Calculated properties

- ordered In0.25Ga0.75P0.75Sb0.25 (space group Pm), point defect Ga_In^{0}, 32-site supercell: CAM-B3LYP+SOC calculated largest Eg near the Fermi energy 3.044 eV, calculated electronic gap between occupied and empty levels 3.044 eV
- (110)-oriented MgAgP surface (space group F-43m), 4.3 Å thick: HSE conduction band minimum below the vacuum level 3.34 eV
- Ga3AlN3P (space group Pm), point defect As_N (site 1 of 3), 1 of 12 replaced: SevenNet-0 (machine-learned potential) substitution energy 2.18 eV
- Ti4Ir2Co4NiPtAl4 (space group I-42m): N12 average volume per atom 12.9 Å3/atom
- (10-10)-oriented Ti3Nb3GeSi2 surface (space group P-62m), 17.7 Å thick: GGA-PBEsol work function Φ 4.25 eV
- Mo7Ag (space group C2/m): r2SCAN+SOC density of electronic states g(E) within roughly 0.4 eV on either side of the Fermi level 0.664 states/eV per atom
- (110)-oriented Fe3Al5 surface (space group P4/mmm), 10.4 Å thick: LDA (remark: doubtful: it includes the strain energy of another functional's geometry) surface formation energy 2.34 J m-2
- Pt7Sn (space group Fm-3m), neutral Pt vacancy (next to 12 Pt), 32-atom cell: HSE density of electronic states g(E) within roughly 0.4 eV on either side of the Fermi level 0.736 states/eV per atom
- Fe3GaAl (space group R-3m), Cd substituting for Al, 16.7% Cd: GGA-PBEsol lattice parameter a 4.980 Å, c-axis length 18.24 Å, doped-site bond distance d_avg, averaged over the 9 nearest neighbours 2.708 Å, relative change in mean atomic volume 1.025 %
- Ti6Ga2C (space group P-62m), point defect H_i^{0}, pure-element reservoirs, 27-atom supercell: GGA-PBEsol defect formation enthalpy ΔHf -0.81 eV
- Mg2Pb4Se5I (space group P3m1), distant pair: PET-OMat-S (machine-learned potential) (remark: doubtful: the cells may differ in a second way, such as a distortion that only some of them made, so their differences needn't come from the stated change) pair interaction energy E_int (negative values indicate attraction) 0.659 eV
- (001)-oriented Zr5Te4 surface (space group I4/m), 5.7 Å thick: HSE work function Φ 3.62 eV
- CdCl2-type CoCl2 (space group R-3m), two-dimensional (2D) nanosheet, 3-layer: r2SCAN+rVV10 IP 6.90 eV
- Mg5ZnGa6 (space group Immm), Al substituting for Mg (site 1 of 3), 1 in 15: r²SCAN lattice parameter a 4.202 Å, cell length b 8.077 Å, c-axis length 12.63 Å, doped-site bond distance d_avg, averaged over the 12 nearest neighbours 2.901 Å, relative change in mean atomic volume -0.669 %
- (10-11)-oriented BaZn2Sb2 surface (space group P-3m1), 10.5 Å thick: r²SCAN calculated Eg (direct) 0.841 eV
- LaPd2ZnHg (space group F222): MACE-MPA-0 (machine-learned potential) B0 74 GPa
- Pb2STe (space group R3m), (11-20) surface, 8.5 Å film: HSE conduction band minimum below the vacuum level 3.19 eV
- Ni2Se3 (space group R-3): GGA-PBEsol lattice parameter a 6.195 Å, c-axis length 14.96 Å, volumetric mass density 7.098 g/cc, avg. NN distance rNN 2.381 Å, average distance from Ni to its 6 nearest neighbors 2.410 Å
- Sr3PSb (space group Pmmn): HSE calculated band gap Eg 1.39 eV
- PbSnO3 (space group R-3c): r2SCAN+rVV10 average volume per atom 13.4 Å3/atom [experiment: PbSnO3 (Fd-3m): volume 15.39 Å³/atom (diffraction)]
- (10-10)-oriented Mg3Sc3Pd2Au surface (space group P-62m), 12.4 Å thick: r²SCAN calculated band gap Eg 0.00 eV
- LiAlCu6 (space group P4/mmm): AM05 density of electronic states g(E) within roughly 0.4 eV on either side of the Fermi level 0.291 states/eV per atom
- MgS (space group P63mc): r²SCAN average volume per atom 22.6 Å3/atom [experiment: MgS (Fm-3m): volume 17.61 Å³/atom (diffraction)]
- Ba3In2Ge2 (space group Immm): GGA-PBEsol formation energy -0.55 eV atom⁻¹